Computed values

| Compound | Symmetry | System | Method | Remark | Result | measured |
|---|---|---|---|---|---|---|
| tetragonal AlIn₂N₄Sc | P4mm, no. 99 | +2.4% uniaxial strain along [110], other dimensions held | DFT (PBE) | - | direction-averaged hole mass mh (harmonic mean) 0.720 m_0; E(ε) − E(0) 5.261 meV per atom; axial stress under uniaxial loading (tensile positive) 5.966 GPa | - |
| L12 GeNi₃ | Pm-3m, no. 221 | - | SevenNet-0 (machine-learned potential) | without LO-TO splitting | highest optical phonon frequency at Γ 229 cm⁻¹ | - |
| hexagonal BNi₆Si₂ | P-62m, no. 189 | +1.6% uniaxial strain along [0001], other dimensions held | DFT (PBE) | - | density of states N(E) averaged over approximately EF ± 0.2 eV 0.447 states/eV per atom | - |
| rhombohedral MoNb | R-3m, no. 166 | - | PET-OMat-S (machine-learned potential) | - | volume per atom 17.5 Å³ per atom | - |
| monoclinic AlAs₂Ga | Cm, no. 8 | -0.75% uniaxial strain along [100] | GFN1-xTB (tight binding) | - | volume per atom 22.7 Å³ per atom | - |
| TiAl2 | Cmmm | +1.8% shear strain between [010] and [100] | r2SCAN meta-GGA | - | density of states N(E) averaged over approximately EF ± 0.2 eV 0.394 states/eV per atom; E(ε) − E(0) 1.378 meV per atom; τ 1.599 GPa | - |
| hexagonal AsGeI₂K | P-6m2, no. 187 | at 1.5 GPa | DFT (PBEsol) | - | calculated band gap Eg 0.00 eV | - |
| Nb₃S₄Se₂ | - | isolated sheet | GFN1-xTB (tight binding) | - | density of states N(E) averaged over approximately EF ± 0.2 eV 1.508 states/eV per atom; average two-dimensional elastic modulus E2D 42.79 N/m | - |
| monoclinic Al₃GaIn₂N₆ | Cm, no. 8 | -2.4% uniaxial strain along [100] | DFT (PBEsol) | - | d_max from N to its first coordination shell 2.161 Å; average lateral strain 0.670 % | - |
| cubic Ag₃Pt | Pm-3m, no. 221 | - | r2SCAN meta-GGA | - | density of states N(E) averaged over approximately EF ± 0.4 eV 0.285 states/eV per atom | - |
| orthorhombic CuF₂ | Pbca, no. 61 | +1% uniaxial strain along [100] | LDA+U | - | volume per atom 10.0 Å³ per atom | unstrained CuF2 (P21/c): volume 11.57 Å³/atom (diffraction) |
| cubic InNb₆Sn | Pm-3, no. 200 | - | DFT (PBE) | - | density of states N(E) averaged over approximately EF ± 0.2 eV 1.465 states/eV per atom | - |
| Ag2Mn2O3 | P43212 | - | PBE+U | - | enthalpy of formation -1.17 eV atom⁻¹ | - |
| B2 PtAl | Pm-3m | - | r2SCAN+rVV10 | - | density of states N(E) averaged over approximately EF ± 0.2 eV 0.309 states/eV per atom; Fermi-surface average of vF 10.68 10⁵ m/s | - |
| rhombohedral GaInO₄Zn | R3m, no. 160 | -1.5% uniaxial strain along [11-20] | DFT (PBEsol) | - | E(ε) − E(0) 1.357 meV per atom; axial stress under uniaxial loading (tensile positive) -2.423 GPa | - |
| cubic GeO₄Si | F-43m, no. 216 | - | DFT (PBEsol) | - | volume per atom 18.9 Å³ per atom | - |